DFT results

- GaMnV₂ (No. 71): r2SCAN meta-GGA total magnetic moment per atom 0.00 μ_B/atom
- SnPd (No. 62): r2SCAN meta-GGA total magnetic moment per atom 0.00 μ_B/atom
- BiTi₂Zr (No. 131): r2SCAN meta-GGA total magnetic moment per atom 0.00 μ_B/atom
- ZrSrN₂ (No. 166): r2SCAN meta-GGA total magnetic moment per atom 0.00 μ_B/atom
- Sc₄CaO₆ (No. 12): r2SCAN meta-GGA total magnetic moment per atom 0.00 μ_B/atom
- antiperovskite Ca₃SbN: r2SCAN meta-GGA total magnetic moment per atom 0.00 μ_B/atom
- OsSbTe (No. 14): r2SCAN meta-GGA total magnetic moment per atom 0.00 μ_B/atom
- CuCo₃LaC (No. 191): r2SCAN meta-GGA total magnetic moment per atom 0.05 μ_B/atom
- IrPdO₄ (No. 10): r2SCAN meta-GGA total magnetic moment per atom 0.00 μ_B/atom
- NbAg₃Se₄ (No. 215): r2SCAN+rVV10 total magnetic moment per atom 0.00 μ_B/atom
- IrMn₃Hf₂ (No. 166): r2SCAN meta-GGA (remark: the magnetic order is undecided) total magnetic moment per atom 0.00 μ_B/atom
- KScSiO4 (Pnma): r2SCAN meta-GGA total magnetic moment per atom 0.00 μ_B/atom
- cubic perovskite SrCoO3 (Pm-3m): r2SCAN meta-GGA total magnetic moment per atom 0.60 μ_B/atom; vs lab value: saturation moment per atom = 0.5 μB (cubic perovskite)
- Na3As-type Li₃P: r2SCAN meta-GGA total magnetic moment per atom 0.00 μ_B/atom
- CdY₃N (No. 74): r2SCAN meta-GGA total magnetic moment per atom 0.00 μ_B/atom
- Tb4Mg3Co2 (P2/m): r2SCAN meta-GGA (remark: 4f moments left out) total magnetic moment per atom 0.00 μ_B/atom
- Mg7Hf(BO3)6 (R-3): r2SCAN meta-GGA total magnetic moment per atom 0.00 μ_B/atom
- Pb2HfZrO6 (R3): r2SCAN meta-GGA total magnetic moment per atom 0.00 μ_B/atom
- Ni₄Y₃As₄ (No. 71): r2SCAN meta-GGA total magnetic moment per atom 0.00 μ_B/atom
- PdAs₂F₁₂ (No. 2): r2SCAN+rVV10 total magnetic moment per atom 0.00 μ_B/atom
- GaPdLi₂ (No. 216): r2SCAN+rVV10 total magnetic moment per atom 0.00 μ_B/atom
- Bi₂Sr₂S₅ (No. 62): rev-vdW-DF2 total magnetic moment per atom 0.00 μ_B/atom
- MgTeO4 (P2/c): r2SCAN meta-GGA total magnetic moment per atom 0.00 μ_B/atom
- In₇Te (No. 225): r2SCAN+rVV10 total magnetic moment per atom 0.00 μ_B/atom
- Fe6CoAl (P4/mmm): r2SCAN meta-GGA total magnetic moment per atom 2.18 μ_B/atom
- HfBe5 (P6/mmm): r2SCAN meta-GGA total magnetic moment per atom 0.00 μ_B/atom
- ZrY₄N₅ (No. 87): r2SCAN meta-GGA total magnetic moment per atom 0.00 μ_B/atom
- Ti5CO2N2 (R-3m): r2SCAN meta-GGA (remark: the magnetic order is undecided) total magnetic moment per atom 0.00 μ_B/atom
- Ba3PbCl4F4 (P4mm): r2SCAN meta-GGA total magnetic moment per atom 0.00 μ_B/atom
- Bi₂MnEr₆ (No. 189): r2SCAN meta-GGA (remark: 4f moments left out) total magnetic moment per atom 0.11 μ_B/atom
- Ag2Ga2Te3S (C2): r2SCAN meta-GGA total magnetic moment per atom 0.00 μ_B/atom
- Be₂Si₂As₃P (No. 5): r2SCAN meta-GGA total magnetic moment per atom 0.00 μ_B/atom